Ga<sub>3</sub>PAs<sub>2</sub> (P6<sub>3</sub>mc, hexagonal) by revPBE (remark: doubtful: it includes the strain energy of another functional's geometry) -> formation energy from the elements -0.3 eV/atom
Fe<sub>2</sub>Co<sub>3</sub>Ni<sub>3</sub> (P4mm, tetragonal) by DFT (PBEsol) -> cell parameter a 3.485 Å, lattice parameter c 6.954 Å, density 9.136 g cm⁻³, mean nearest-neighbour distance 2.452 Å, min. Ni–1NN distance 2.458 Å, maximum first-shell Ni–neighbour separation r<sub>max</sub> 2.483 Å
CdBeF<sub>4</sub> (Cmmm, orthorhombic) by PBE+U -> effective mass of electrons 0.52 m_0
KBiO<sub>2</sub> (R-3m, rhombohedral) by WC -> mean atomic volume 17 Å³ per atom [experiment: KBiO2 (C2/c): volume 18.92 Å³/atom (diffraction)]
SiBr4 (P21/c), +1.5% biaxial strain in the (100) plane, other dimensions held by r²SCAN+D3(BJ) -> mean nearest-neighbour distance 2.195 Å, min. Si–1NN distance 2.193 Å, maximum first-shell Si–neighbour separation r<sub>max</sub> 2.197 Å
Cd3SSeTe (Cc) by PBE+D3(BJ) -> effective mass of electrons 0.08 m_0
ordered In<sub>0.5</sub>Ga<sub>0.25</sub>Al<sub>0.25</sub>Sb (P-4m2, tetragonal) by SevenNet-l3i5 (machine-learned potential) -> C<sub>44</sub> 17.41 GPa, isotropic Poisson ratio (VRH) 0.318, empirical Vickers hardness estimate 2.232 GPa, isotropic aggregate V<sub>P</sub> 3.299 km/s, isotropic aggregate V<sub>S</sub> 1.704 km/s, Debye temperature derived from elastic moduli 176.8 K
Cs<sub>2</sub>TiF<sub>6</sub> (P-3m1, trigonal), -0.75% (0001) biaxial strain by WC -> mean atomic volume 18 Å³ per atom [experiment: unstrained Cs2TiF6 (P-3m1): volume 18.59 Å³/atom (295 K, diffraction)]